Task: estimate the HSE result for MgLa$_2$O$_4$ (Imma) (remark: without LO-TO splitting).
Answer: highest Γ-point phonon frequency 594 cm^-1

Q: What does PET-MAD-S 1.6 (machine-learned potential) give for magnesium chromate (P2$_1$/c) (in the MgMoO$_4$ lattice) (remark: without LO-TO splitting)?
A: The highest Γ-point phonon frequency is 995 cm^-1.

Task: estimate the GGA-PBEsol result for cadmium hafnate (R-3) (remark: without LO-TO splitting).
Answer: highest Γ-point phonon frequency 640 cm^-1

Q: What does r²SCAN give for wurtzite beryllium sulphide ((0001) plane strained biaxially by +1%) (remark: without LO-TO splitting)?
A: The highest Γ-point phonon frequency is 599 cm^-1.

Q: What does r²SCAN give for Pt2CuGa (P4/mmm) (remark: without LO-TO splitting)?
A: The highest Γ-point phonon frequency is 212 cm^-1.

Q: What does GGA-PBEsol give for Y$_2$BiO$_2$ (I4/mmm) (+3% uniaxial deformation along [100]) (remark: without LO-TO splitting)?
A: The highest Γ-point phonon frequency is 531 cm^-1.

Q: What does MACE-MPA-0 (machine-learned potential) give for HfZrCo$_4$ (F-43m) (remark: without LO-TO splitting)?
A: The highest Γ-point phonon frequency is 291 cm^-1.

Task: estimate the HISS result for MgLiCuZn (F-43m) (remark: without LO-TO splitting).
Answer: highest Γ-point phonon frequency 351 cm^-1

Task: estimate the r²SCAN result for Rb$_2$NaInI$_4$ (P2/m) ((100) plane strained biaxially by +1.5%) (remark: without LO-TO splitting).
Answer: highest Γ-point phonon frequency 109 cm^-1

Q: What does SevenNet-0 (machine-learned potential) give for lead diselenide (Pa-3) ((111) biaxial strain, ε$_∥$ = +2.4%, ε$_⊥$ = 0) (remark: without LO-TO splitting)?
A: The highest Γ-point phonon frequency is 229 cm^-1.

Task: estimate the GGA-PBEsol result for Cu2GeSSe2 (Cmc21) (remark: without LO-TO splitting).
Answer: highest Γ-point phonon frequency 320 cm^-1

Q: What does SevenNet-l3i5+D3(BJ) (machine-learned potential) give for Ca2Cu4SeS3 (Cm) (remark: without LO-TO splitting)?
A: The highest Γ-point phonon frequency is 310 cm^-1.

Task: estimate the GGA-PBEsol result for Mo$_8$CrW (P-1) (remark: without LO-TO splitting).
Answer: highest Γ-point phonon frequency 275 cm^-1

Task: estimate the GGA-PBEsol result for Ti3N2O3 (Cmcm) (remark: without LO-TO splitting).
Answer: highest Γ-point phonon frequency 727 cm^-1

Task: estimate the GGA-PBEsol result for K$_2$HOCl (P2$_1$/m) (+1% uniaxial deformation along [001]) (remark: without LO-TO splitting).
Answer: highest Γ-point phonon frequency 3646 cm^-1

Task: estimate the BEEF-vdW result for TaCr$_2$Mn (F-43m) (remark: without LO-TO splitting).
Answer: highest Γ-point phonon frequency 280 cm^-1

Task: estimate the GGA-PBEsol result for Ge$_3$Si (Pmma) ((010) plane strained biaxially by +1.5%) (remark: without LO-TO splitting).
Answer: highest Γ-point phonon frequency 386 cm^-1

Q: What does r²SCAN give for chalcopyrite beryllium silicon nitride (I-42d) (at 5 GPa) (remark: without LO-TO splitting)?
A: The highest Γ-point phonon frequency is 921 cm^-1.

Task: estimate the r²SCAN result for cubic silicon nitride (+5.4% shear, axes [001] and [110]) (remark: without LO-TO splitting).
Answer: highest Γ-point phonon frequency 992 cm^-1
In the lab, unstrained Si3N4 (P63/m) shows a highest zone-centre phonon of 1047 cm⁻¹ (Raman).

Q: What does GGA-PBEsol give for Ta$_5$NbC$_4$ (P4/m) (at 6 GPa) (remark: without LO-TO splitting)?
A: The highest Γ-point phonon frequency is 581 cm^-1.

Q: What does PET-OMAD-S (machine-learned potential) give for Rb$_2$AlH$_5$ (P4/mmm) (in the Cs$_2$AlH$_5$ lattice) (remark: without LO-TO splitting)?
A: The highest Γ-point phonon frequency is 1417 cm^-1.

Q: What does GGA-PBEsol give for cadmium germanium nitride (I-42d) (remark: without LO-TO splitting)?
A: The highest Γ-point phonon frequency is 759 cm^-1.

Q: What does GGA-PBEsol give for corundum-type manganese sesquioxide (remark: doubtful; without LO-TO splitting)?
A: The highest Γ-point phonon frequency is 634 cm^-1.

Task: estimate the r²SCAN result for Pb2SnSSe2 (P-3m1) (remark: without LO-TO splitting).
Answer: highest Γ-point phonon frequency 204 cm^-1